Crystal  Symmetry  System  Functional  Remark  Result  measured
CsIO6Ti  P312  -3% biaxial strain in the (0001) plane, other dimensions held  r2SCAN+D3(BJ)  -  energy relative to the unstrained cell 23.27 meV/atom; mean in-plane stress, positive in tension -7.556 GPa  -
CaF6Mn  R-3  -4.5% uniaxial strain along [0001]  HISS  -  lowest optical phonon at the zone centre (negative if imaginary) 39.11 cm⁻¹  -
AsBrTe  P63mc  on the lattice of AsSeBr  HSE06+D3(BJ)  -  calculated smallest direct gap 1.442 eV  -
ordered PbSi0.5Ge1.5  Imm2  -  PBEsol  -  density of states within about 0.2 eV of the Fermi level 0.318 states/eV per atom  -
potassium calcium bromide  Cmcm  -  vdW-DF-C09  -  volume 31 Å³ per atom  -
Al2LiNaS4  I-4  -  PET-MAD-S 1.6 (machine-learned potential)  -  bulk modulus 44 GPa  -
Ga2BN2P  Imm2  -  HSE06  -  calculated smallest direct gap 2.397 eV  -
hexagonal germanium dioxide  -  -  r2SCAN+D3(BJ)  -  lowest optical phonon at the zone centre (negative if imaginary) 124.0 cm⁻¹; mean electronic relative permittivity 2.980; long-wavelength refractive index (mean over directions) 1.726; birefringence (extraordinary less ordinary index) 0.029  refractive index = 1.735 (quartz), size of the birefringence = 0.04 (hexagonal); GeO2 (P42/mnm): electronic permittivity = 4.1 (in the basal plane)
AuBa2O4Tl  P4/mmm  -  LAK  doubtful: it includes the strain energy of another functional's geometry  formation energy -1.8 eV per atom  -
Cu2Se2Sr  I4/mmm  -  PBEsol0  -  calculated smallest direct gap 2.247 eV  -
aluminum tantalate  F-43m  on the lattice of AlVO4  EV93  -  calculated smallest direct gap 4.917 eV  -
Hf2NTl  P63/mmc  -  PBEsol  -  elastic constant C33 241.7 GPa; elastic constant C44 85.89 GPa; Poisson's ratio (Hill average) 0.267; longitudinal speed of sound in a polycrystal 4.315 km/s; transverse speed of sound in a polycrystal 2.432 km/s; elastic Debye temperature 315.6 K  -
L11 AgPd  R-3m  -  HSE06  -  calculated band gap 0.0 eV  -
GeIrTi  P-6m2  +1.5% uniaxial strain along [0001]  PBEsol  -  density of states within about 0.2 eV of the Fermi level 0.701 states/eV per atom; mean Fermi velocity 4.000 10⁵ m/s; energy relative to the unstrained cell 3.600 meV/atom; uniaxial stress, positive in tension 4.887 GPa  -
BaPb3S6Sr2  C2/m  -  PBEsol  -  hole mass (harmonic mean over directions) 0.357 m_e; shear modulus (Hill average) 29.64 GPa; Young's modulus (Hill average) 75.35 GPa; Poisson's ratio (Hill average) 0.271; longitudinal speed of sound in a polycrystal 4.051 km/s  -
AuBe2  Fd-3m  on the lattice of Be2Cu  PBEsol  -  density of states within about 0.2 eV of the Fermi level 0.108 states/eV per atom; Drude plasma energy (mean over directions) 6.463 eV; resistivity times mean free path, ρλ (mean over directions) 13.62 10⁻¹⁶ Ω m²  -
CdHg2Se5Zn2  R3m  -  SevenNet-l3i5 (machine-learned potential)  -  lowest optical phonon at the zone centre (negative if imaginary) 19.69 cm⁻¹  -
BaAg2S2  P-3m1  -  HSE06  -  calculated band gap 2.0 eV  -
Cd3Mg2S3Se2  R3m  +1.5% biaxial strain in the (0001) plane  HSE06  -  volume 26 Å³ per atom  -
Hg4SSeTe2  R3m  -  MACE-MPA-0 (machine-learned potential)  -  volume 33 Å³ per atom  -
Na2MnSnS4  I-4  -  r2SCAN  -  transverse speed of sound in a polycrystal 1.755 km/s; elastic Debye temperature 200.2 K  -
CsClF6  R-3m  +2% uniaxial strain along [11-20]  HSE06  -  calculated smallest direct gap 4.742 eV  -
Al2C4Nb3Ti3  P-3m1  -  PET-MAD-S 1.6 (machine-learned potential)  -  elastic constant C44 140.7 GPa; Poisson's ratio (Hill average) 0.215; longitudinal speed of sound in a polycrystal 7.863 km/s; transverse speed of sound in a polycrystal 4.739 km/s; elastic Debye temperature 660.9 K  -
GaSSb3Te5  R3m  -  r2SCAN+rVV10  -  formation energy -0.2 eV per atom  -